DFT results

[GW (G0W0@PBE)] ordered Mg0.75Zn0.25O (Cmmm, orthorhombic), -2.4% uniaxial strain along [010]: computed min. direct gap = 5.374 eV
[DFT (PBEsol)] Cs2TlInF6 (Fm-3m, cubic): computed min. direct gap = 4.380 eV
[rVV10] alpha-SnS, -1.2% biaxial strain in the (100) plane: computed min. direct gap = 1.003 eV [experimental value: unstrained SnS (orthorhombic puckered-layer (Pmcn), Pnma): smallest direct gap 1.28 eV (300 K, polarized reflection/transmission)]
[GW (G0W0@PBE)] ZrSnO4 (P-3m1, trigonal), +1.5% biaxial strain in the (0001) plane: computed min. direct gap = 3.326 eV